First-principles data

ScCuSi in No. 194 | DFT-PBEsol | E_form -0.68 eV/atom
Ga₅PAs₄ in No. 119 | DFT-PBEsol (remark: without LO-TO splitting) | maximum zone-center phonon frequency (no LO-TO splitting) 349 1/cm
CsLi₂SbBr₆ in No. 148 | DFT-PBEsol | lowest Γ-point phonon frequency excluding acoustic modes (imaginary reported as negative) 31.88 1/cm | average high-frequency dielectric constant 3.443 | directionally averaged long-wavelength refractive index 1.856 | extraordinary minus ordinary refractive index -0.237
Pb₂GaNbO₆ in No. 123 | DFT (r2SCAN) | ρ 8.854 g/cm3 | average nearest-neighbor distance 2.115 Å | unit-cell parameter a 3.982 Å | c-axis length 7.962 Å | mean distance d_avg of the 6 nearest atoms from the Ga site 1.996 Å
InAl4P3As2 in R3m, at 1.5 GPa | SevenNet-0 (machine-learned potential) | lowest Γ-point phonon frequency excluding acoustic modes (imaginary reported as negative) 47.84 1/cm
BaIr₂Cu in No. 160, (0001) biaxial strain, ε = -3.6% | DFT-PBEsol | theoretical E_gap 0.00 eV
VRhZn in No. 129, (001) biaxial strain, ε = -2% | r2SCAN+D3(BJ)-ATM (remark: doubtful: the average over energy may be far from the value at the Fermi level itself, and can even change the other way) | N(E) within ~0.2 eV of EF 0.598 states/eV per atom
orthorhombic nickel germanide, (010) biaxial strain, ε = +1.6% | r2SCAN+SOC | volume 13.4 Å³ per atom; vs observed: unstrained NiGe (Pnma): volume = 13.40 Å³/atom (diffraction)